| Compound | Space group | Case | Method | Remark | Result | lab value |
|---|---|---|---|---|---|---|
| Co3Te4 | Fd-3m | +1% biaxial strain in the (001) plane | PBE | - | magnetic moment per atom 0.0 Bohr magnetons per atom | - |
| Sn3Sb2 | Pn-3m | +1% biaxial strain in the (001) plane | PBEsol | - | E_strained − E_unstrained 0.220 meV/atom; average in-plane stress (σxx + σyy)/2 (tensile > 0) 0.164 GPa | - |
| HfCoSi2 | Pmmm | - | PBE | - | E_f -0.4 eV/atom | - |
| Sc₂In₂GaN₅ | Cm | - | PBEsol | - | static dielectric constant ε0 58 | - |
| Ga₃PNSb | Imm2 | - | PBE+D4 | - | E_f -0.1 eV/atom | - |
| selenium dioxide | Pmc2₁ | - | PET-OMAD-S+D3(BJ) (machine-learned potential) | - | volume per atom 14 Å³/atom | SeO2 (P42/mbc): volume = 14.65 Å³/atom (173 K, diffraction) |
| YScO3 | R32 | - | vdW-DF-cx | - | E_f -3.8 eV/atom | - |
| AlB₃N₄ | Imm2 | at 4.5 GPa | PET-MAD-S 1.6+D3(BJ) (machine-learned potential) | - | volume per atom 9 Å³/atom | - |
| Ni₂HgSn | P6mm | - | PBE | - | volume per atom 18 Å³/atom | - |
| Al₇As₃Sb₄ | Cm | - | PET-OMAD-S (machine-learned potential) | without LO-TO splitting | highest-frequency Γ mode without LO–TO splitting 345 cm-1 | - |
| Y₃TiO₆ | P-62m | biaxially strained by +2.25% in the (0001) plane, cell otherwise fixed | LDA | - | density of states N(E) averaged over approximately EF ± 0.2 eV 0.470 states/eV per atom; spin polarization near the Fermi level 65.62 %; highest spin moment of any atom 0.641 μ_B | - |
| octalithium plumbate | R-3 | (11-20) in-plane biaxial strain of -2% | HSE06@PBE | - | theoretical Eg 4.2 eV | - |